DFT results

Calculations on beta-Si₃N₄ (started as P63/m) with LDA (remark: doubtful: it includes the strain energy of another functional's geometry) yield a relative energy E_rel (reference: I-43d structure) of -77.16 meV/atom.
Calculations on SnTi5N8 [R-3m] with PBE yield a reciprocal of the direction-averaged inverse hole effective mass of 0.593 m0.
With PBEsol, we obtain for Zn₂Ge [Fd-3m] an electronic density of states near the Fermi level (within about 0.2 eV) of 0.316 states/eV per atom.
With PBEsol, we obtain for KAlGeO4 [P31c] (on the lattice of KAlSiO4) a calculated Eg of 3.89 eV.
Calculations on TaNbO₅ [Pm] (+1% uniaxial strain along [001]) with PBEsol (remark: doubtful) yield an effective mass of electrons of 0.58 m0.
Calculations on hexagonal VB₂ (+0.8% uniaxial strain along [1-100]) with PBEsol yield a min. optical phonon freq. at Γ (imag. as negative) of 475.2 1/cm.
With PET-OMat-S (machine-learned potential), we obtain for NbCrSi [P-62m] (-0.8% uniaxial strain along [11-20]) a cell volume per atom of 14.1 Å3/atom.
Calculations on Ta₂Nb₃VN₆ [P3m1] (P3m1 order with 10% unlike pairs) with r2SCAN yield a unit cell dimension a of 2.921 Å, a c-axis lattice parameter of 17.05 Å, a density of 10.22 g/cm3 and an average nearest-neighbor distance of 2.196 Å.
With PBEsol, we obtain for BaSi₂ [P6/mmm] a cell volume per atom of 24.4 Å3/atom. Experimentally, it has a volume of 26.87 Å³/atom (diffraction).
With PBEsol, we obtain for a sheet of GaSe (on the lattice of GaTe) an effective mass of electrons of 0.13 m0.
With r2SCAN, we obtain for Ba₃ZrTi₂O₉ [P4/mmm] (+4.5% shear strain between [100] and [001]) (remark: doubtful) a reciprocal of the direction-averaged inverse hole effective mass of 1.332 m0.
With PBEsol+U, we obtain for Hf₂ZrVO₈ [Cmmm] a magnetic moment of 0.08 Bohr magnetons per atom.
Calculations on Cs6ZnSnS6 [Cm] with PBE yield a calculated Eg of 2.01 eV.
Calculations on Ni3Cd3Se4 [Pm] (on the lattice of Ni3Cd3Te4) with PBEsol yield an average nearest-neighbor distance of 2.429 Å and an average distance from the Se site to its first coordination shell of 2.660 Å.
With PET-OMat-S (machine-learned potential), we obtain for CsRbCa₂Cl₆ [P4/mmm] a ΔHf of -2.44 eV per atom.
With r2SCAN, we obtain for Sn₇Ge₃Si₆ [Pm] (-1.5% biaxial strain in the (010) plane) a cell volume per atom of 26.2 Å3/atom.
Calculations on GaAlNP [R3m] with PBEsol+D3(BJ) yield a min. optical phonon freq. at Γ (imag. as negative) of 112.0 1/cm.
With PBEsol+SOC, we obtain for InGaAs2 [P3m1] a ΔHf of -0.22 eV per atom.
Calculations on SnSi₃ [Fmm2] (+0.75% biaxial strain in the (010) plane) with PBE (remark: doubtful: the gap is so narrow that the bands may be crossed or inverted) yield a calculated minimum direct band gap of 0.244 eV.
With r2SCAN, we obtain for SnSi₄C₅ [R3m] a reciprocal of the direction-averaged inverse hole effective mass of 0.598 m0.
With MACE-MPA-0 (machine-learned potential), we obtain for FePdNi₂ [R3m] (-1% uniaxial strain along [0001]) a cell volume per atom of 12.5 Å3/atom.
With PET-OMat-S (machine-learned potential), we obtain for SrPtSb [P-6m2] (remark: without LO-TO splitting) an ω_max(Γ) of 176 1/cm.
Calculations on TlCdCl₃ [Pm-3m] with PBEsol yield a cell volume per atom of 27.1 Å3/atom. Experiment gives TlCdCl3 (Pnma) a volume of 26.44 Å³/atom (diffraction).
Calculations on CsRb3I2Br2 [I4/mmm] with PBE (remark: without LO-TO splitting) yield an ω_max(Γ) of 86 1/cm.
Calculations on BaSrTi₂O₆ [Fm-3m] with r2SCAN yield a calculated Eg of 2.22 eV. When Ba0.5Sr0.5TiO3 (alloy, Pm-3m) is measured, the optical gap is 3.2 eV (film, spin-coated at 8000 rpm on Si(100), annealed 850 C, reflectance Tauc plot).
Calculations on HfCr [P-6m2] with LAK (remark: doubtful: it includes the strain energy of another functional's geometry) yield a ΔHf of 0.55 eV per atom.
Calculations on wurtzite BeO [P63mc] (-0.8% uniaxial strain along [0001]) with PBE yield a relative permittivity εr (electronic contribution, averaged over directions) of 3.093. In the lab, unstrained BeO (alpha, P63mc) shows an electronic permittivity of 3 (300 K, approximate).
Calculations on Y2TaAsO8 [Cm] (-1% biaxial strain in the (100) plane) with PET-OMAD-S (machine-learned potential) yield an energy relative to the unstrained structure of 2.218 meV/atom and an average of the two in-plane principal stresses (tension taken as positive) of -2.984 GPa.
With PBE, we obtain for AlB₂N₃ [Cmc2₁] (at 4 GPa) a cell volume per atom of 7.2 Å3/atom.
Calculations on TiReS₂Se₂ [P-6m2] (-0.75% biaxial strain in the (0001) plane) with LAK (remark: doubtful) yield a largest on-site spin moment of 0.858 μ_B.
Calculations on Ru₃PtPdNi [Pmm2] (-1% biaxial strain in the (001) plane) with PBE yield a cell volume per atom of 13.8 Å3/atom.
With r2SCAN, we obtain for Pd₃Au₃Sn₂ [Pmm2] (at 4 GPa) a longest Au–neighbour distance in the first coordination sphere of 3.009 Å and a volumetric change of -2.614 %.